Computed values

* zinc-blende SnGe, (110) slab, 8.6 Å film, hydrogen-capped: PBE ionization energy 4.6 eV
* trigonal HfZrS$_3$Se (#156), neutral Hf vacancy (next to 6 S), 36-atom cell: PBE+D3(BJ) mean outward shift of the defect site's first shell of neighbours -0.245 Å, largest shift of a host atom 0.945 Å
* Ti4VCrC4 (C2/m), neutral Cr-on-Ti antisite (site 1 of 2), 30-atom cell: LDA density of states within about 0.4 eV of the Fermi level 0.567 states/eV per atom
* trigonal Ge$_3$Si$_5$ (#156), substitutional As on the Ge site (site 3 of 3), 1 in 12: PBE (remark: doubtful) substitution energy 0.3 eV
* CdHgZn2S4 (Cm), neutral Hg-on-Cd antisite, under +1% of biaxial strain in the (10-10) plane, 32-atom cell: PBEsol mean outward shift of the defect site's first shell of neighbours 0.016 Å, largest shift of a host atom 0.041 Å
* trigonal In$_2$GaSb$_3$ (#156), neutral antisite In on the Ga sublattice, 24-atom cell, from the pure elements: PET-MAD-S 1.6 (machine-learned potential) formation energy -0.1 eV
* AlGa$_3$Te$_2$SeS, nanosheet: LDA (remark: doubtful) electron affinity 4.4 eV
* tetragonal Li$_3$AgCl$_3$Br (#107), (100) slab, 5.2 Å film: PBE mean distance to the nearest neighbour 2.434 Å, distance between the film's outermost nuclei 3.051 Å, shortest distance between two atoms 2.344 Å
* monoclinic NiFe (#12): PBE formation energy 0.0 eV per atom
* monoclinic Mg$_4$Ni$_3$ (#12), (001) slab, 10.7 Å film: r²SCAN density of states within about 0.2 eV of the Fermi level 0.665 states/eV per atom
* zircon-type LuVO4 (I41/amd), neutral V vacancy, 36-atom cell: r²SCAN mean outward shift of the defect site's first shell of neighbours 0.041 Å, largest shift of a host atom 0.114 Å
* tetragonal AlNO$_4$ (#82), (100) slab, 9.2 Å film: PBE ionization energy 7.3 eV
* orthorhombic HfTiGe$_2$O$_8$ (#71), neutral O vacancy (next to 1 Ge, 1 Hf and 1 Ti), 36-atom cell, from the pure elements: SevenNet-l3i5 (machine-learned potential) formation energy 4.8 eV
* wurtzite ZnO (P63mc): PBEsol formation energy -1.5 eV per atom; vs measured: formation enthalpy = -350.5 kJ/mol, or -1.816 eV/atom (hexagonal, 298 K)
* zinc-blende gallium(III) antimonide (#216), (110) slab, 8.8 Å film: PBE surface energy 0.4 J/m²
* rhombohedral BiSbS$_3$ (#160), nanosheet, 3 layers: PBE+D3(BJ) mean distance to the nearest neighbour 2.734 Å, height between the outermost atoms 24.85 Å, mean spacing of the layers 9.144 Å
* galena (PbS) (Fm-3m): PBE volume 27 Å³ per atom; vs measured: volume = 25.86 Å³/atom (120 K, diffraction)
* tetragonal WTiO$_4$ (#119), (100) slab, 5.8 Å film: PBE (remark: doubtful: it includes the strain energy of another functional's geometry) surface energy 1.2 J/m²
* CrSi2 (P6422), neutral Si vacancy, 27-atom cell: PW91 (remark: doubtful: the moment doesn't fit the electron count, so bands are partly filled on this k-mesh) net spin moment of the cell 2.576 μB, largest spin moment on one atom 0.619 μB
* osbornite (titanium(III) nitride), substitutional Zr on the Ti site, 6.25% Zr: PBEsol density of states within about 0.4 eV of the Fermi level 0.389 states/eV per atom
* monoclinic Mg$_3$Zn$_2$O$_5$ (#12), (100) slab, 17.3 Å film: PBE ionization energy 4.1 eV
* rhombohedral GeSi$_5$N$_8$ (#166): HSE06@PBE calculated widest gap near the Fermi level 3.707 eV, calculated gap between filled and empty levels 3.707 eV
* monoclinic NbW$_3$S$_5$Se$_3$ (#8), nanosheet, 1 layer: PBE+D3(BJ) density of states within about 0.2 eV of the Fermi level 0.452 states/eV per atom
* 3R-calcium disilicide: PBEsol density of states within about 0.2 eV of the Fermi level 0.288 states/eV per atom, mean Fermi velocity 4.058 10⁵ m/s